{"compound": "α-MnS", "space_group": "Fm-3m, cubic", "method": "HSE06+D3", "remark": "D3 may have made this false", "volume [Å³/atom]": 16.7, "experimental value": "volume 17.82 Å³/atom (diffraction)"}
{"compound": "Fe2BaSe3", "space_group": "Pnma, orthorhombic", "method": "HSE", "volume [Å³/atom]": 26.1, "experimental value": "volume 24.50 Å³/atom (5 K, diffraction)"}
{"compound": "OsGe2", "space_group": "C2/m, monoclinic", "method": "OFR2", "volume [Å³/atom]": 15.5}
{"compound": "RhHf", "space_group": "Pm-3m, cubic", "method": "BLYP", "volume [Å³/atom]": 18.2, "experimental value": "volume 16.80 Å³/atom (diffraction)"}